## tetragonal MgCu2O4 (I41/amd), neutral F interstitial, supercell of 28 atoms
HSE06 hybrid DFT results
calculated widest DOS gap near the Fermi level EF: 1.756 eV
calculated occupied-unoccupied gap: 1.756 eV
net spin magnetic moment per cell: 1 μ_B
largest single-site spin moment (m_max): 0.672 μ_B

## Al3B3P4As2 (Cm)
HSE06 hybrid DFT results
calculated widest DOS gap near the Fermi level EF: 1.167 eV
calculated occupied-unoccupied gap: 1.167 eV

## triclinic In5Ga3As4Sb4 (P1), neutral antisite As on the Ga sublattice (site 2 of 3), supercell of 32 atoms
B3LYP results
calculated widest DOS gap near the Fermi level EF: 0.209 eV
calculated occupied-unoccupied gap: 0.209 eV

## tetragonal Zr3GeO8 (I-42m), Pt atom occupying a Ge lattice site, 1 in every 4 substituted
r²SCAN+rVV10 results
calculated widest DOS gap near the Fermi level EF: 2.128 eV
calculated occupied-unoccupied gap: 2.128 eV

## orthorhombic ZrTaN3 (Pnma), Ru atom occupying a Ta lattice site, 1 in every 8 substituted
PBEsol0 results
calculated widest DOS gap near the Fermi level EF: 1.048 eV
calculated occupied-unoccupied gap: 1.048 eV
net spin magnetic moment per cell: 1 μ_B
largest single-site spin moment (m_max): 0.582 μ_B

## Al5B2N7 (R3m)
HSE06 hybrid DFT results
calculated widest DOS gap near the Fermi level EF: 3.872 eV
calculated occupied-unoccupied gap: 3.872 eV

## triclinic Ge8S3Se5 (P1), neutral antisite S on the Se sublattice (site 3 of 4), supercell of 32 atoms
evGW0@r²SCAN results
calculated widest DOS gap near the Fermi level EF: 1.528 eV
calculated occupied-unoccupied gap: 1.528 eV

## trigonal GaAl5N6 (P3m1), neutral antisite Al on the Ga sublattice, supercell of 48 atoms
HSE06 hybrid DFT results
calculated widest DOS gap near the Fermi level EF: 5.114 eV
calculated occupied-unoccupied gap: 5.114 eV

## trigonal AuAgF6 (P312), Cl atom occupying a F lattice site, 1 in every 18 substituted
WC results
calculated widest DOS gap near the Fermi level EF: 1.112 eV
calculated occupied-unoccupied gap: 1.112 eV

## cubic Mg6TiO8 (Fm-3m), Ga atom occupying a Mg lattice site, Ga doping level: 4.17%
HSE06 hybrid DFT results
calculated widest DOS gap near the Fermi level EF: 4.367 eV
calculated occupied-unoccupied gap: 0.135 eV
net spin magnetic moment per cell: 1 μ_B
largest single-site spin moment (m_max): 0.363 μ_B

## orthorhombic PbN2S2 (P212121), Cl atom occupying a S lattice site (1-fold site), 1 in every 16 substituted
HSE06 hybrid DFT results
calculated widest DOS gap near the Fermi level EF: 1.483 eV
calculated occupied-unoccupied gap: 0.000 eV

## In4Ga4Se7Te (Pm)
DD-r²SCANH results
calculated widest DOS gap near the Fermi level EF: 1.559 eV
calculated occupied-unoccupied gap: 1.559 eV

## tetragonal AgTaF6 (silver hexafluorotantalate) (P42/mcm)
DFT-LDA results
calculated widest DOS gap near the Fermi level EF: 3.170 eV
calculated occupied-unoccupied gap: 3.170 eV

## trigonal Cd5InHg2Zn4S12 (P3m1), intermediate pair configuration
DFT (PBEsol) results
calculated widest DOS gap near the Fermi level EF: 0.279 eV
calculated occupied-unoccupied gap: 0.000 eV

## Ruddlesden-Popper strontium orthotitanate (I4/mmm), P atom occupying an O lattice site (next to 2 Ti), 1 in every 20 substituted
RS-DDH results
calculated widest DOS gap near the Fermi level EF: 2.361 eV
calculated occupied-unoccupied gap: 2.361 eV
net spin magnetic moment per cell: 1 μ_B
largest single-site spin moment (m_max): 0.310 μ_B
measured: undoped Sr2TiO4 (I4/mmm): band gap = 3.52 eV (powder, 295 K, diffuse reflectance)

## orthorhombic ZrW2O8 (zirconium tungstate) (Pmn21), Ta atom occupying a Zr lattice site, 1 in every 4 substituted
r²SCAN+rVV10 results
remark: doubtful: the moment doesn't fit the electron count, so bands are partly filled on this k-mesh
calculated widest DOS gap near the Fermi level EF: 3.590 eV
calculated occupied-unoccupied gap: 0.000 eV
measured: undoped ZrW2O8 (P213): band gap = 4.0 eV